Calculations on tetragonal Cu2MnHfS4 (copper manganese hafnium sulfide) [I-42m, no. 121] (+1% (010) biaxial strain) with vdW-DF-C09 yield a largest spin moment on one atom of 4.288 μB.

With r²SCAN, we obtain for tetragonal GdAgOSe [P4/nmm, no. 129] (+3% (001) biaxial strain) a largest spin moment on one atom of 6.754 μB, an energy relative to the unstrained cell of 15.57 meV/atom and a mean in-plane stress, positive in tension of 4.318 GPa.

Calculations on rhombohedral MnAgF6 (manganese silver fluoride) [R-3, no. 148] with HSE06 yield a largest spin moment on one atom of 2.893 μB.

With LDA+U, we obtain for monoclinic Mn3FeGe2F12 [C2, no. 5] a largest spin moment on one atom of 4.667 μB.

With HSE06, we obtain for trigonal SrIrRhO6 (strontium iridium rhodium oxide) [P-31c, no. 163] (remark: doubtful) a largest spin moment on one atom of 1.470 μB.

With LDA, we obtain for α-O a largest spin moment on one atom of 0.805 μB.

Calculations on monoclinic Rb4IrO4 (rubidium iridium oxide) [C2/m, no. 12] with TPSS yield a largest spin moment on one atom of 0.487 μB.

Calculations on orthorhombic ErSeI [Pmmn, no. 59] (+0.5% (001) biaxial strain) with HSE06+D3(BJ) (remark: not the ground state) yield a largest spin moment on one atom of 2.999 μB.

Calculations on rhombohedral Ca3Ni2O6 (calcium nickel oxide) [R-3c, no. 167] with HSE06 yield a largest spin moment on one atom of 1.694 μB.

With r2SCAN-L, we obtain for tetragonal CdCoSe2 (cadmium cobalt selenide) [P-4m2, no. 115] (remark: not the ground state) a largest spin moment on one atom of 2.399 μB.

Calculations on trigonal Ba2CoZnO2S2 [P3m1, no. 156] with LDA+U yield a largest spin moment on one atom of 2.606 μB.

With HSE12, we obtain for rhombohedral RuCl2F6 [R-3, no. 148] a largest spin moment on one atom of 2.310 μB.

With HSE06, we obtain for rhombohedral CaSb2RuO6 [R3, no. 146] (-4.5% [0001] uniaxial strain, lateral dimensions fixed) a largest spin moment on one atom of 1.534 μB.

With HSE06, we obtain for tetragonal ordered CeSeBr0.5Cl0.5 [P-4m2, no. 115] a largest spin moment on one atom of 0.983 μB.

With PBEsol, we obtain for orthorhombic GdCN2F [Cmcm, no. 63] (in the LaCN2F lattice) a largest spin moment on one atom of 6.793 μB.

With PBEsol+U+SOC, we obtain for trigonal RbMgCrI6 (rubidium magnesium chromium iodide) [P312, no. 149] a largest spin moment on one atom of 3.484 μB and a largest orbital moment on one atom, in size of 0.072 μB.

With HSEsol, we obtain for MnAs [Pnma] a largest spin moment on one atom of 3.271 μB. In experiments on MnAs (NiAs type, P63/mmc), the ordered moment is 3.5 μB (powder, for Mn, 130 K, magnetic form factor extrapolated to zero scattering vector, neutron diffraction).

Calculations on monoclinic BaCuNiF6 (barium copper nickel fluoride) [C2, no. 5] with MS2 yield a largest spin moment on one atom of 1.771 μB.

With PBEsol, we obtain for orthorhombic Mg3MnO4 (magnesium manganese oxide) [Pmmm, no. 47] (+0.8% (010) biaxial strain) a largest spin moment on one atom of 4.323 μB, a magnetocrystalline anisotropy (positive for an easy axis) of 0.004 meV/atom, a magnetocrystalline anisotropy per volume (positive for an easy axis) of 0.058 MJ/m³, an orbital moment of the most magnetic element of -0.001 μB, an energy relative to the unstrained cell of 0.953 meV/atom and a mean in-plane stress, positive in tension of 2.203 GPa.

Calculations on trigonal KMoOsO6 (potassium molybdenum osmium oxide) [P-31c, no. 163] with r²SCAN yield a largest spin moment on one atom of 2.062 μB and an energy relative to the P312 order of -0.018 meV/atom.

With DD-r2SCANH, we obtain for rhombohedral GdOH [R-3m, no. 166] a largest spin moment on one atom of 6.799 μB.

Calculations on monoclinic MgVF6 (magnesium vanadium fluoride) [C2/m, no. 12] with PBEsol yield a largest spin moment on one atom of 0.897 μB.

With PBEsol, we obtain for tetragonal Rh-Mn-In compound Rh2MnIn [P4/mmm, no. 123] (spiral magnetic structure, 120° turn angle) a largest spin moment on one atom of 3.576 μB, an energy relative to the parallel start of 34.98 meV per Mn atom and a density of states within about 0.4 eV of the Fermi level of 0.671 states/eV per atom.

Calculations on monoclinic ordered Cd2Mn3Te0.5S1.5Se3 [Pm, no. 6] (in the Cd4Zn6TeS3Se6 lattice) with HSE06 yield a largest spin moment on one atom of 4.500 μB.

With WC, we obtain for monoclinic LiLa2RuO6 (lithium lanthanum ruthenium oxide) [C2/m, no. 12] a largest spin moment on one atom of 1.835 μB. When LiLa2RuO6 (P21/c) is measured, the ordered moment is 2.2 μB (for Ru, give or take 0.2, by neutron diffraction).

With TM, we obtain for tetragonal Mg-Fe-Sn compound MgFeSn [P4/nmm, no. 129] (UUDD spin arrangement) a largest spin moment on one atom of 2.311 μB.

Calculations on orthorhombic HoSCl [Pmmn, no. 59] with r2SCANh yield a largest spin moment on one atom of 3.931 μB.

Calculations on rhombohedral Eu2PBr [R-3m, no. 166] (+2% [11-20] uniaxial strain) with HSE06 yield a largest spin moment on one atom of 6.704 μB.

Calculations on CoB4O7 [Cmcm] (spins ferromagnetic) with HSE06 yield a largest spin moment on one atom of 2.744 μB.

With LDA, we obtain for BaSrFeSbO6 [F-43m] a largest spin moment on one atom of 3.898 μB.

Calculations on α-TiCl3 with HSE06 yield a largest spin moment on one atom of 0.886 μB.

Calculations on Rb4TiVF10 [C2/m] with vdW-DF-C09 yield a largest spin moment on one atom of 2.093 μB.